{"compound": "Sn", "space_group": "#69", "method": "DFT (LDA)", "volume per atom [Å³ per atom]": 26.4, "measured": "Sn (I41/amd): volume 27.06 Å³/atom (298 K, diffraction)"}
{"compound": "La6As2SbBiP2", "space_group": "#12", "method": "DFT (r2SCAN)", "average distance between Bi and its 6 nearest neighbours [Å]": 3.207, "average distance between P and its 6 nearest neighbours [Å]": 3.111}
{"compound": "In4NPAs2", "space_group": "#111", "method": "hybrid DFT (HSE06)", "lowest optical phonon frequency at Γ (imaginary shown as negative) [cm⁻¹]": 64.85}
{"compound": "calcium iron oxide (CaFeO4)", "space_group": "#82", "system": "cell parameters taken from CaRuO4", "method": "r2SCANh", "calculated lowest direct bandgap [eV]": 2.522, "max. atomic spin moment m_s [μB]": 1.401}
{"compound": "AlB2-type CaSi2", "system": "under an applied pressure of 10 GPa", "method": "DFT (PBEsol)", "lowest optical phonon frequency at Γ (imaginary shown as negative) [cm⁻¹]": 88.67}
{"compound": "RuNiSi2", "space_group": "Cm", "method": "MACE-MPA-0 (machine-learned potential)", "E_form [eV per atom]": -0.50}
{"compound": "intermetallic BaIn2Ga2", "space_group": "#139", "system": "under an applied pressure of 6 GPa", "method": "HSEsol+SOC", "DOS within ~0.2 eV of E_F [states/eV per atom]": 0.166}
{"compound": "intermetallic Ti4RuPd", "space_group": "#123", "system": "(001) plane strained biaxially by -1%", "method": "MS-PBEl", "strain energy per atom [meV atom⁻¹]": 3.419, "mean in-plane stress (negative in compression) [GPa]": -2.731}
{"compound": "WSTe", "space_group": "#160", "system": "(0001) plane strained biaxially by -1%", "method": "HISS", "calculated band-gap energy [eV]": 0.84}
{"compound": "Sc4InSiC2", "space_group": "P-6m2", "method": "SevenNet-l3i5 (machine-learned potential)", "remark": "without LO-TO splitting", "top zone-centre optical mode [cm⁻¹]": 545}
{"compound": "lanthanum yttrium bismuth telluride (LaYBiTe)", "space_group": "#8", "method": "DFT (PBEsol)", "volume per atom [Å³ per atom]": 31.5}
{"compound": "hafnium antimonide (Hf3Sb)", "space_group": "#223", "system": "cell parameters taken from Ti3Sb", "method": "hybrid DFT (HSE06)", "lowest optical phonon frequency at Γ (imaginary shown as negative) [cm⁻¹]": 105.1}